Crystal & Space group & Case & Functional & Remark & Result & observed \\
\hline
ScInGa$_2$O$_6$ & P$\bar{3}$m1 & - & DFT-LDA & - & direction-averaged hole mass m$_h$ (harmonic mean) 2.225 mₑ; G$_{Hill}$ 84.25 GPa; Hill-averaged Young's modulus 222.3 GPa; elastic stiffness c11 309.6 GPa; elastic stiffness c12 166.2 GPa & - \\
TaNbC & P3m1 & - & GGA-PBE & - & volume 14.1 Å3/atom & - \\
MgSb2O6 & P42/mnm & -1.5% biaxial strain in the (001) plane & GGA-PBE & doubtful & total (electronic + ionic) dielectric constant 10.9 & - \\
Hf$_3$TiCN$_3$ & P4mm & +2% isotropic strain within the (110) plane & rev-vdW-DF2 & - & density of states within about 0.2 eV of the Fermi energy 0.307 states/eV per atom & - \\
Sr$_3$SnTi$_2$O$_9$ & P$\bar{3}$m1 & - & DFT-LDA & - & direction-averaged hole mass m$_h$ (harmonic mean) 1.076 mₑ & - \\
Mg$_2$Zn$_3$S$_4$Se & R3m & [11$\bar{2}$0] axis strained uniaxially by +3% & GGA-PBEsol & - & direction-averaged hole mass m$_h$ (harmonic mean) 0.609 mₑ & - \\
Hf$_3$ZrO$_8$ & P$\bar{4}$3m & - & GGA-PBE & - & volume 11.1 Å3/atom & - \\
Cs$_2$FeP$_2$O$_7$ & Cc & - & PBE+U & - & formation enthalpy -2.56 eV per atom & - \\
PbHf2SiO8 & P3m1 & at 8 GPa & PET-OMat-S (machine-learned potential) & - & volume 25.0 Å3/atom & - \\
MgZnO2 & P3m1 & P3m1 order with 33% unlike pairs & DFT-LDA & - & theoretical density 4.406 g cm⁻³; mean distance to the closest neighbouring atom 1.951 Å; unit-cell edge length a 3.229 Å; c-axis lattice parameter 15.23 Å & - \\
SnWO$_5$ & Pmn2$_1$ & -1.5% isotropic strain within the (010) plane & r²SCAN & doubtful & elastic strain energy 9.197 meV/atom & - \\
Sc2InAl3N6 & Cm & -3% biaxial strain in the (001) plane & GGA-PBEsol & - & volume 9.8 Å3/atom & - \\
tungsten disulfide & - & nanosheet, -0.8% equibiaxial in-plane strain & GFN1-xTB (tight binding) & without LO-TO splitting & ω$_{max}$(Γ) 455 1/cm & - \\
lithium hydroxide & P4/nmm & +1.5% [100] uniaxial strain, lateral dimensions fixed & PBE+D3(BJ) & - & calculated direct band gap 4.307 eV & - \\
silicon & - & - & r²SCAN & without LO-TO splitting & ω$_{max}$(Γ) 518 1/cm & highest zone-centre phonon = 520.2 cm⁻¹ (diamond, single crystal, 298 K, Raman scattering) \\
CuRh2Se4 & Fd-3m & -0.5% biaxial strain in the (110) plane & GGA-PBEsol & - & elastic strain energy 0.303 meV/atom; mean in-plane stress σ$_∥$ (positive = tensile) -0.515 GPa & - \\
In$_3$GaAs$_2$Bi$_2$ & R3m & - & DFT-LDA & - & volume 30.9 Å3/atom & - \\
NaAgCl$_2$ & P4/mmm & - & GGA-PBEsol & - & Debye temperature from elastic constants 218.7 K & - \\
rock-salt potassium fluoride & - & - & GW (G0W0@PBE) & - & calculated direct band gap 9.829 eV & band gap = 11.0 eV (NaCl structure, approximate value) \\
Nb$_2$VRe & P2/m & [010] axis strained uniaxially by +1% & PET-OMat-S (machine-learned potential) & - & frequency of the lowest Γ-point optical mode (negative values denote imaginary frequencies) 142.8 1/cm & - \\
D023 titanium trialuminide & - & - & GGA-PBE & - & elastic stiffness c33 210.6 GPa; elastic stiffness c44 83.76 GPa; Poisson's ratio (Voigt–Reuss–Hill average) 0.184; polycrystalline longitudinal sound velocity 8.053 km/s; transverse sound velocity v$_t$ of the polycrystalline aggregate 5.008 km/s; Debye temperature from elastic constants 654.5 K & - \\
Zn3InAlO6 & R3m & -2% biaxial strain in the (0001) plane & PET-OMat-S (machine-learned potential) & - & volume 11.6 Å3/atom & - \\
Ti$_4$Al$_2$CN & P$\bar{3}$m1 & - & r²SCAN & - & formation enthalpy -1.06 eV per atom & - \\
manganese dioxide & P4$_2$nm & +1% [110] uniaxial strain, lateral dimensions fixed & PBE0 & - & magnetic moment 0.00 μB per atom & - \\
HfZr2NbO8 & Pmm2 & -1% biaxial strain in the (001) plane & GGA-PBEsol & - & unit-cell edge length a 3.529 Å; cell parameter along the b axis 3.529 Å; c-axis lattice parameter 10.26 Å; theoretical density 7.560 g cm⁻³; mean distance to the closest neighbouring atom 2.052 Å; minimum distance from Hf to its nearest neighbors 2.051 Å & - \\
Pb$_2$ZrTaO$_6$ & P4/mmm & 12 GPa & r²SCAN & - & volume change -5.558 % & - \\
LaHfNO$_2$ & Imma & - & SevenNet-l3i5 (machine-learned potential) & - & energy relative to the Pmma phase -74.98 meV/atom & - \\
CdCu3SnSiO8 & R3m & -3% biaxial strain in the (0001) plane, other dimensions held & HSE & - & calculated band gap E$_g$ 3.16 eV & - \\
MgCNi$_3$ & Pm$\bar{3}$m & [001] axis strained uniaxially by -0.8% & LAK & - & calculated band gap E$_g$ 0.00 eV & unstrained MgCNi3 (Pm-3m): band gap = 0 eV (a metal, no gap) \\
Ba2PbO4 & Pbam & - & r²SCAN & - & volume 17.9 Å3/atom & Ba2PbO4 (I4/mmm): volume = 17.53 Å³/atom (diffraction) \\
Bi4As & I4/mmm & - & WC & - & calculated band gap E$_g$ 0.00 eV & - \\
Sr$_2$TiBiO$_6$ & P4/mmm & - & SevenNet-0 (machine-learned potential) & - & incompressibility 137 GPa & - \\